DFT results

1. Fe$_2$Ba$_2$O$_7$ in Fd$\bar{3}$m, cubic, on the lattice of Ba2Ru2O7: r²SCAN (remark: doubtful: the cells may be in different spin or electronic states, so their differences needn't come from the stated change) electronic density of states near the Fermi level (within about 0.4 eV) 0.478 states/eV per atom, spin polarisation of the electronic states near the Fermi level 56.43 %, maximum local spin moment 3.055 μ_B
2. PdPt$_2$Fe$_8$Mn in Amm2, orthorhombic: GGA-PBEsol (remark: not the ground state; doubtful: the cells may differ in a second way, such as a distortion that only some of them made, so their differences needn't come from the stated change) electronic density of states near the Fermi level (within about 0.4 eV) 1.239 states/eV per atom
3. SnAl$_2$SrBa$_2$O$_9$ in P$\bar{3}$m1, trigonal, +2.25% biaxial strain in the (0001) plane, other dimensions held: GGA-PBEsol electronic density of states near the Fermi level (within about 0.4 eV) 0.708 states/eV per atom, strain energy 12.55 meV/atom, direction-averaged in-plane stress σ$_{ip}$ (positive for tension) 7.379 GPa
4. Ir$_7$CoRu$_4$ in C2, monoclinic: v2-sregTM electronic density of states near the Fermi level (within about 0.4 eV) 0.964 states/eV per atom
5. V$_4$S$_2$Te$_3$Se$_3$ in Pm, monoclinic: LDA electronic density of states near the Fermi level (within about 0.4 eV) 0.699 states/eV per atom, spin polarisation of the electronic states near the Fermi level -11.93 %, maximum local spin moment 0.637 μ_B
6. Zr2TiTaS8 in P-3m1: r2SCAN+D3(BJ) electronic density of states near the Fermi level (within about 0.4 eV) 0.305 states/eV per atom
7. Lu3Si in Pm-3m: r²SCAN electronic density of states near the Fermi level (within about 0.4 eV) 1.003 states/eV per atom
8. WVSTe3 in P3m1, on the lattice of WMoSTe3: HSE electronic density of states near the Fermi level (within about 0.4 eV) 0.102 states/eV per atom, spin polarisation of the electronic states near the Fermi level 47.51 %, maximum local spin moment 1.349 μ_B
9. Sn$_4$Pt$_4$PdNi$_3$ in Cm, monoclinic: SOGGA electronic density of states near the Fermi level (within about 0.4 eV) 0.490 states/eV per atom
10. GaVCu$_2$O$_4$ in P$\bar{6}$m2, hexagonal, on the lattice of Cu2AlGaO4: BEEF-vdW electronic density of states near the Fermi level (within about 0.4 eV) 0.291 states/eV per atom, spin polarisation of the electronic states near the Fermi level 96.78 %, maximum local spin moment 1.782 μ_B
11. Ir6LiAl5 in Cmmm: r2SCAN+rVV10 electronic density of states near the Fermi level (within about 0.4 eV) 0.185 states/eV per atom
12. Pt$_2$Zr$_2$VS$_{10}$ in P$\bar{3}$m1, trigonal: rev-vdW-DF2 electronic density of states near the Fermi level (within about 0.4 eV) 0.259 states/eV per atom, spin polarisation of the electronic states near the Fermi level 58.59 %, maximum local spin moment 1.169 μ_B
13. Sn$_2$CdS$_3$ in Cmmm, orthorhombic: rev-vdW-DF2 electronic density of states near the Fermi level (within about 0.4 eV) 0.147 states/eV per atom, ΔE relative to the I4/mmm configuration 8.320 meV/atom
14. MnN in I4/mmm: GGA-PBEsol electronic density of states near the Fermi level (within about 0.4 eV) 0.540 states/eV per atom, Voigt–Reuss–Hill shear modulus 128.2 GPa, E$_{VRH}$ 323.8 GPa, maximum local spin moment 2.922 μ_B, polycrystalline Poisson's ratio ν (Hill average) 0.263, isotropic aggregate V$_P$ 7.706 km/s [measured: MnN (θ, tetragonally distorted rocksalt, I4/mmm): ordered moment 3.3 μB (for Mn, 298 K, neutron powder diffraction)]
15. La3Pd2O7 in I4/mmm: r²SCAN electronic density of states near the Fermi level (within about 0.4 eV) 0.174 states/eV per atom
16. Ru$_2$Y$_2$O$_7$ in Fd$\bar{3}$m, cubic, -3% biaxial strain in the (001) plane: GGA-PBEsol electronic density of states near the Fermi level (within about 0.4 eV) 0.679 states/eV per atom, spin polarisation of the electronic states near the Fermi level -11.51 %, maximum local spin moment 0.258 μ_B [measured: unstrained Ru2Y2O7 (cubic pyrochlore, Fd-3m): ordered moment 1.36 μB (for Ru, neutron powder diffraction)]
17. NbTiC in P$\bar{3}$m1, trigonal, P-3m1 order with 25% unlike pairs: HISS electronic density of states near the Fermi level (within about 0.4 eV) 0.506 states/eV per atom
18. BaO$_6$ in C2/c, monoclinic: vdW-DF2 electronic density of states near the Fermi level (within about 0.4 eV) 0.695 states/eV per atom
19. La6YSe8 in Fm-3m: r²SCAN electronic density of states near the Fermi level (within about 0.4 eV) 0.499 states/eV per atom, Voigt–Reuss–Hill shear modulus 34.35 GPa, E$_{VRH}$ 87.09 GPa, elastic tensor component C$_{11}$ 150.4 GPa, elastic tensor component C$_{12}$ 18.56 GPa, elastic tensor component C$_{44}$ 21.50 GPa
20. NbPdSi in Pnma, +2% biaxial strain in the (001) plane, other dimensions held: r²SCAN electronic density of states near the Fermi level (within about 0.4 eV) 0.538 states/eV per atom, strain energy 16.54 meV/atom, direction-averaged in-plane stress σ$_{ip}$ (positive for tension) 8.369 GPa
21. Sn$_3$Ni$_4$Sb in Pmm2, orthorhombic: GGA-PBEsol electronic density of states near the Fermi level (within about 0.4 eV) 0.475 states/eV per atom
22. Fe$_2$RuCa$_3$O$_9$ in P4/mmm, tetragonal, on the lattice of Sr3RuFe2O9: GGA-PBEsol electronic density of states near the Fermi level (within about 0.4 eV) 0.421 states/eV per atom, spin polarisation of the electronic states near the Fermi level -16.91 %, maximum local spin moment 2.868 μ_B
23. Al$_2$AuPd in C2/m, monoclinic: TM electronic density of states near the Fermi level (within about 0.4 eV) 0.325 states/eV per atom, energy relative to the P$\bar{3}$m1 phase -170.9 meV/atom
24. Ni$_9$FeHf$_2$ in P4/mmm, tetragonal: LDA electronic density of states near the Fermi level (within about 0.4 eV) 0.551 states/eV per atom, spin polarisation of the electronic states near the Fermi level -20.28 %, maximum local spin moment 3.023 μ_B